r2SCAN with HSE06 band edges predicts that Sb_Pd in LaPdSbO₆ (space group P312) (in equilibrium with the phases into which the crystal would decompose) (remark: further charges may be stable) has a formation energy with Fermi level in mid gap of -0.68 eV.
DFT-r2SCAN predicts that Ba₇Pd₂Ag₂ (space group Imm2) has a field gradient Vzz (Pd) of 5.33 ×10²¹ V/m², a field gradient's asymmetry (Pd) of 0.33, a quadrupole coupling size (Pd) of 85.0 MHz and a highest NQR line (Pd) of 25.0 MHz.
DFT-r2SCAN gives Ag₂RhV₂Se₆ (space group P-1) an other spins edge below the valence band top of 0.16 eV and an other spins edge above the conduction band bottom of 0.53 eV.
r2SCAN shifted to the HSE06 gap with spin–orbit coupling predicts that Ba₂PbTe₃ (space group Immm) has a direct absorption at 589 nm of 23 per μm.
r2SCAN with spin–orbit coupling gives Ti₂Fe₂Co₂InAl (space group P-4m2) a magnetic anisotropy constant of 0.18 MJ/m³ and a magnetic anisotropy energy of 0.030 meV per magnetic atom.
r2SCAN+U+rVV10 predicts that LiPbCu₂Cl₆ (space group C2) has a volume of 23.5 Å³ per atom.
r2SCAN with spin–orbit coupling predicts that CeCrTiO₆ (space group P4₂nm) has a magnetic anisotropy constant of 0.086 MJ/m³, a magnetic anisotropy energy of 0.056 meV per magnetic atom, a magnetic anisotropy field of 0.98 T, a magnetic hardness parameter of 1.48 and a bound on the energy product of 10 kJ/m³.
r2SCAN+rVV10 with HSE06 band edges gives cubic Bi₄Si₃O₁₂(110) with a eulytine-type Bi₄Ge₃O₁₂(110) overlayer a conduction offset (film less substrate) of 0.03 eV.
DFT-r2SCAN gives Ca₂IrZn₃ (space group P6₃/mmc) a field gradient Vzz (Ir) of -16.9 ×10²¹ V/m² and a field gradient's asymmetry (Ir) of 0.00.
r2SCAN with spin–orbit coupling predicts that VNi₃Pt₃ (space group P6₃/m) has an orbital moments (spins along c, V) of 0.000 μB, an orbital moments (spins along c, Ni) of 0.026 μB, an orbital moments (spins along c, Pt) of 0.030 μB, an orbital moments (spins along a, V) of -0.025 μB, an orbital moments (spins along a, Ni) of 0.036 μB and an orbital moments (spins along a, Pt) of 0.035 μB.
DFT-r2SCAN gives V₁₂Si₃As (space group Pmmm) a universal anisotropy index of 0.06.
DFT-r2SCAN gives TiAuAl (space group P6₃/mmc) a Neel temperature of 108 K, a fastest magnon speed of 43 km/s and a slowest magnon speed of 20 km/s.
r2SCAN+rVV10 with HSE06 band edges gives Fd-3m C(110) on F-43m BeS(110) (remark: this method missed its lab check) a valence offset (film less substrate) of 1.55 eV and a conduction offset (film less substrate) of 2.77 eV.
DFT-r2SCAN predicts that Be₂SnGeAs₄ (space group I-4) has a rms displacement at 298 K (Be, c) of 0.093 Å, a rms displacement at 298 K (Be, perpendicular to c) of 0.095 Å, a rms displacement at 298 K (Sn, c) of 0.083 Å, a rms displacement at 298 K (Sn, perpendicular to c) of 0.083 Å, a rms displacement at 298 K (Ge, c) of 0.080 Å and a rms displacement at 298 K (Ge, perpendicular to c) of 0.081 Å.
DFT-r2SCAN predicts that LiO₃ (space group Imm2) has a rms displacement along one axis at 298 K (Li) of 0.143 Å and a rms displacement along one axis at 298 K (O) of 0.121 Å.
G0W0@r2SCAN predicts that RbCuZrS3 (space group Cmcm) (on the r2SCAN structure) has a theoretical least direct gap of 1.72 eV. In the lab, RbCuZrS3 (Cmcm) shows a band gap of 1.44 eV (diffuse reflectance).
r2SCAN with HSE06 band edges predicts that Cl on O's site in RbTmO2 (space group R-3m) (in the growth that favours it most) (remark: further charges may be stable) has a formation energy with Fermi level at valence band top (charge +1) of -0.73 eV.
DFT-r2SCAN gives amorphous Al0.9Ti0.1O1.55 on 4H-SiC (remark: a learned potential made the glass) an insulator density of 2.996 g/cm³ and an insulator's optical permittivity of 2.856.
DFT-r2SCAN gives Ti₆Ni₅Ir (space group C2/m) a field gradient Vzz (Ir) of -12.2 ×10²¹ V/m², a field gradient's asymmetry (Ir) of 0.19, a quadrupole coupling size (Ir) of 241 MHz and a highest NQR line (Ir) of 121 MHz.
DFT-r2SCAN gives BaLaTi₂O₆ (space group P4/mmm) a Curie Weiss temperature of 46 K.
DFT-HSE06 predicts that V_O-N_O in rhombohedral LaAlO₃ (remark: N_O–v_O(+6) may not be converged) has a binding energy (positive if they attract) (Fermi level at the valence band's top) of -0.49 eV.
G0W0@r2SCAN gives ThOTe (space group P4/nmm) (on the r2SCAN structure) (remark: it relaxed far from the starting structure) a theoretical band gap of 1.80 eV. Experiment gives it an optical gap of 1.45 eV (at an unstated temperature, by optical absorption, on a single crystal).
HSE06 with spin–orbit coupling predicts that electrons in hexagonal Ge2Sb2Te5 (space group P-3m1) has a Seebeck coefficient at 900 K (doping 1e+18 per cm³) of 47 μV/K, a Seebeck coefficient at 900 K (doping 1e+19 per cm³) of -150 μV/K, a Seebeck coefficient at 900 K (doping 1e+20 per cm³) of -236 μV/K and a Seebeck coefficient at 900 K (doping 1e+21 per cm³) of -139 μV/K.
DFT-r2SCAN predicts that the Mössbauer signal from 197Au nuclei in Nb₇Au (space group P4/mmm) has a quadrupole splitting (Au) of 1.90 mm/s, a field gradient Vzz (Au) of 17.9 ×10²¹ V/m² and a field gradient's asymmetry (Au) of 0.00.